Computed values

[GGA-PBE] SrCuO2 in Cmcm: volume = 15 Å³/atom
[PET-OMat-S (machine-learned potential)] Co₂FeSi in Fm3̄m, Mn incorporated on the Fe sublattice (Mn_Fe), substitution level 1/8: substitution energy = -0.4 eV
[GLLB-SC] 4H-silicon carbide, (101̄0) slab, 10.7 Å layer with hydrogen surface passivation: calculated smallest direct gap = 4.141 eV; vs lab value: bulk SiC (cubic, F-43m): smallest direct gap = 6.0 eV (300 K)
[GGA-PBEsol] ordered Cd₀.₇₅Hg₀.₂₅Se₀.₂₅Te₀.₇₅ in R3m, (112̄0) slab, 11.3 Å slab: surface energy = 0.2 J/m2
[GGA-PBE] Mg₃Cd₃S₃TeSe₂ in P31m: density = 3.985 g/cm³, mean distance to the nearest neighbour = 2.541 Å, lattice constant a = 7.418 Å, lattice constant c = 6.924 Å, mean distance from Te to its 4 nearest neighbours = 2.791 Å, mean distance from Se to its 4 nearest neighbours = 2.602 Å
[GGA-PBE] Sn₂ZrPtS₄Se₄, 2D sheet: electron affinity = 5.2 eV
[GGA-PBE] ordered Hf₀.₂₅Zr₀.₅Ti₀.₂₅O₂ in Cmm2, neutral vacancy on the O sublattice (V_O) (site 4 of 4), 24 atoms per supercell (remark: doubtful: the moment doesn't fit the electron count, so bands are partly filled on this k-mesh): net spin moment of the cell = 0.503 μB, largest spin moment on one atom = 0.174 μB
[r2SCAN meta-GGA] Mg₆CdO₇ in R3̄m, Cl incorporated on the O sublattice (Cl_O) (site 1 of 4), Cl doping level: 4.76% (remark: doubtful): net spin moment of the cell = 0.125 μB, largest spin moment on one atom = 0.010 μB
[GGA-PBE] TaGeSi in P3₂12, (0001) slab, 13.3 Å slab (remark: doubtful: it includes the strain energy of another functional's geometry): surface energy = 2.0 J/m2
[r2SCAN meta-GGA] Ti₃WTe₆S₂, 2D sheet: net moment = 0.2 μB/atom
[r2SCAN meta-GGA] pyrite-type tin dioxide (remark: doubtful: it includes the strain energy of another functional's geometry): energy of formation = -1.8 eV/atom; vs lab value: SnO2 (tetragonal, P42/mnm): formation enthalpy = -580.7 kJ/mol (298 K)
[r2SCAN+rVV10] LaYNb₂O₈ in C2, Zr incorporated on the Nb sublattice (Zr_Nb) (site 2 of 2), Zr doping level: 10%: calculated widest gap near the Fermi level = 4.011 eV, calculated gap between filled and empty levels = 0.026 eV
[GGA-PBE] orthorhombic dinickel silicide (remark: doubtful: it includes the strain energy of another functional's geometry): energy of formation = -0.5 eV/atom; vs lab value: formation enthalpy = -141 kJ/mol, or -0.486 eV/atom (thermochemical value of Oelsen and Samson-Himmelstjerna)
[GGA-PBEsol] ZnSnCTe in R3m, (112̄0) slab, 7.6 Å slab: surface energy = 0.6 J/m2
[PET-OMAD-S (machine-learned potential)] rock-salt AgCl in Fm-3m: volume = 20 Å³/atom; vs lab value: volume = 21.33 Å³/atom (diffraction)
[GGA-PBEsol] RuIr in P6̄m2: volume = 14 Å³/atom